First-principles data

At the PBEsol level, hexagonal YGa2 in P6/mmm (-2.25% (11-20) biaxial strain) (remark: doubtful: the average over energy may be far from the value at the Fermi level itself, and can even change the other way) shows a N(E) within ~0.2 eV of EF of 0.436 states/eV per atom.
According to HSE06, zinc-blende BeSe in F-43m (under 10 GPa pressure) has a calculated lowest direct bandgap of 5.993 eV. When BeSe (zincblende, F-43m) at ambient pressure is measured, the smallest direct gap is 5.5 eV (direct gap at zone centre).
At the PBE+D3(BJ) level, antifluorite Na2S in Fm-3m shows an atomic volume of 22.4 Å^3/atom. Experiment gives Na2S (Fm-3m) a volume of 23.39 Å³/atom (diffraction).
At the SevenNet-l3i5 (machine-learned potential) level, orthorhombic Ga2AlNP2 in Imm2 shows a formation energy from the elements of -0.43 eV/atom.